{"compound": "rhombohedral Al2PtBa", "space_group": "R-3m", "method": "HSE12s", "computed bandgap energy [eV]": 0.00}
{"compound": "tetragonal Zn2AuMg", "space_group": "P4/mmm", "method": "LDA+SOC", "atomic volume [A^3/atom]": 15.1}
{"compound": "rhombohedral AuBa2O2Cl", "space_group": "R-3m", "method": "HISS", "computed bandgap energy [eV]": 4.02}
{"compound": "tetragonal CoTa4P", "space_group": "I422", "method": "HISS", "computed bandgap energy [eV]": 0.00}
{"compound": "tetragonal NiPd2PtGe2", "space_group": "P-4m2", "method": "r2SCAN meta-GGA", "intrinsic resistivity at 300 K [μΩ cm]": 26.7}
{"compound": "SnPtS4", "space_group": "P-3m1", "system": "+1.5% uniaxial strain along [1-100]", "method": "r2SCAN+D3(BJ)", "average Poisson strain [%]": -0.542}
{"compound": "trigonal ZnCd2Se3", "space_group": "P3m1", "method": "r2SCAN meta-GGA", "computed lowest direct bandgap [eV]": 1.116, "experimental value": "ZnCd2Se3 (alloy, P63mc): band gap 1.99 eV (295 K, photoluminescence)"}
{"compound": "tetragonal bismuth oxytelluride", "space_group": "I4/mmm", "system": "+1.6% biaxial (110) strain at constant perpendicular cell length", "method": "r2SCAN meta-GGA", "mean NN distance [Å]": 2.578, "minimum first-shell coordination distance d_min of O [Å]": 2.354, "longest O bond length in the first coordination shell [Å]": 2.354}
{"compound": "cubic TiPbF6", "space_group": "Fm-3m", "system": "uniaxially strained by +3% along [001]", "method": "r2SCAN meta-GGA", "crystal density [g/cm³]": 3.701, "mean NN distance [Å]": 1.947, "minimum first-shell coordination distance d_min of F [Å]": 1.875, "longest F bond length in the first coordination shell [Å]": 1.883, "average Poisson strain [%]": -0.278}
{"compound": "monoclinic AuMgCsSeS", "space_group": "C2/m", "method": "HSE06 hybrid DFT", "remark": "doubtful: it includes the strain energy of another functional's geometry", "alloy formation enthalpy from the Cmme parent compounds CsMgAuS2 and CsMgAuSe2 [meV/atom]": 2.092}
{"compound": "orthorhombic Al2Zn4Ba2SiGe", "space_group": "Amm2", "system": "uniaxially strained by -2.25% along [001]", "method": "r2SCAN+SOC", "mean density of states in a window of roughly ±0.2 eV centred on EF [states/eV per atom]": 0.370, "strain energy per atom [meV/atom]": 2.360, "stress along the uniaxial loading direction (positive for tension) [GPa]": -1.644}
{"compound": "tetragonal La2GeMoO8", "space_group": "I-4", "method": "HSE06 hybrid DFT", "computed bandgap energy [eV]": 4.06}